Simulation summary

| Compound | Symmetry | Case | measured | Functional | Remark | Result |
|---|---|---|---|---|---|---|
| Mn3Fe2O6 (manganese iron oxide) | P1 | - | - | DFT (r2SCAN) | - | net magnetic moment 0.00 μB per atom |
| 3C-carborundum | - | - | highest zone-centre phonon 797.5 cm⁻¹ (3C (zinc blende), 292 K, FTIR reflectance) | LAK | without LO-TO splitting | highest zone-center phonon frequency 797 cm⁻¹ |
| orthorhombic zinc tin nitride | Pna2_1 | - | - | PET-OMAD-S (machine-learned potential) | - | volume 13.4 Å³ per atom |
| In5P2As3 | Imm2 | +1% biaxial strain in the (010) plane | - | DFT-PBE | - | lattice constant a 4.354 Å; lattice constant b 21.42 Å; lattice constant c 6.149 Å; density 4.985 g/cm³; mean distance to the nearest neighbour 2.627 Å; shortest distance from In to its first shell of neighbours 2.595 Å |
| Fe2Sb (iron antimonide) | P4/nmm | - | - | rVV10 | not the ground state | computed band gap 0.00 eV |
| B2NP | R3m | +1.5% (0001) biaxial strain | - | optB88-vdW | without LO-TO splitting | highest zone-center phonon frequency 953 cm⁻¹ |
| Sn3GeO8 | C2/m | - | - | MACE-MPA-0+D3(BJ) (machine-learned potential) | - | volume 11.6 Å³ per atom |
| rhombohedral tungsten disulphide | - | +2% [0001] uniaxial strain | - | PBE+D3(BJ) | - | mean electron effective mass 0.53 electron masses |
| BaFBr | P4/nmm | at the lattice parameters of BaFCl | - | DFT (r2SCAN) | - | mean electron effective mass 0.47 electron masses |
| Si7Ge | P-43m | - | - | PET-OMat-S (machine-learned potential) | - | volume 20.8 Å³ per atom |
| half-Heusler ErNiSb | F-43m | - | - | PBE+U | - | largest spin moment on one atom 3.012 μB |
| FeNi3B4 (iron nickel boride) | Cm | - | - | DFT (r2SCAN) | - | computed band gap 0.00 eV |
| VWO5 (vanadium tungsten oxide) | Pmn2_1 | -2.4% (001) biaxial strain | - | DFT (r2SCAN) | - | lattice constant a 3.708 Å; lattice constant b 3.820 Å; lattice constant c 12.40 Å; density 5.954 g/cm³; mean distance to the nearest neighbour 1.786 Å; shortest distance from W to its first shell of neighbours 1.790 Å |
| epsilon-LiV2O5 | - | - | - | r²SCAN+rVV10 | - | largest spin moment on one atom 0.389 μB |
| SbI3 (antimony(III) iodide) | - | nanosheet, isotropic in-plane strain of +0.8% | - | DFT (r2SCAN) | - | ionization potential 6.42 eV |
| LiNbO3 | P4mm | - | LiNbO3 (R3c): static permittivity 28 (single crystal, 298 K, component along modulating field) | DFT-PBE | - | static dielectric constant 38.0 |
| Y2GeSnO7 | Cm | - | - | MACE-MPA-0 (machine-learned potential) | - | shear modulus (Hill average) 34.73 GPa; Young's modulus (Hill average) 92.94 GPa; Poisson's ratio (Hill average) 0.338; longitudinal speed of sound in a polycrystal 5.480 km/s; transverse speed of sound in a polycrystal 2.710 km/s; elastic Debye temperature 364.3 K |
| Ge2SnSiO8 | Pm | -0.5% (001) biaxial strain | - | DFT-PBEsol | - | mean electron effective mass 0.26 electron masses |
| BiSb5Se3Te6 | - | nanosheet, uniaxially strained by +1.5% along a shortest lattice vector | - | DFT-PBE | - | electron affinity 4.42 eV |
| SnSiO4 | P2 | under an applied pressure of 6 GPa | - | MACE-MPA-0 (machine-learned potential) | - | volume 11.4 Å³ per atom |
| Ti2Pt2SiGe | P-4m2 | +1.6% (001) biaxial strain | - | GW (G0W0 from PBE) | - | computed band gap 1.13 eV |
| α-trilithium nitride | - | +2% biaxial (0001) strain at constant perpendicular cell length | - | MACE-MPA-0 (machine-learned potential) | - | energy relative to the unstrained cell 4.262 meV/atom; mean in-plane stress, positive in tension 2.916 GPa |
| HfZrS4 (hafnium zirconium sulfide) | - | nanosheet, uniaxially strained by +2.4% along a shortest lattice vector | - | HSE06@PBE | - | computed smallest direct gap 2.307 eV |
| Sn2CO2 | - | sheet | - | DFT-PBEsol | - | electron affinity 6.20 eV |